1. Ag1 Ni2 Pd1 Sn2 (Cmmm): AM05 volume per atom 17.4 Å³ per atom
2. Cd3 S1 Te3 Zn1 (R3m): Stillinger-Weber (force field) volume per atom 30.1 Å³ per atom
3. Ga2 Ge1 N4 Zn1 (Pmm2), with the lattice vectors of ZnGa2SnN4: HSE12 calculated Eg^dir 1.823 eV [experimental value: unstrained Ga2 Ge1 N4 Zn1 (alloy, P63mc): band gap 3.02 eV]
4. Sc2TeSe (P-6m2), +3% uniaxial strain along [0001]: r2SCAN meta-GGA bulk resistivity × MFP, basal plane 23.89 10⁻¹⁶ Ω m², ρ0 × λ (∥ c) 17.16 10⁻¹⁶ Ω m², total energy per atom referenced to zero strain 5.505 meV atom⁻¹, axial stress under uniaxial loading (tensile positive) 2.549 GPa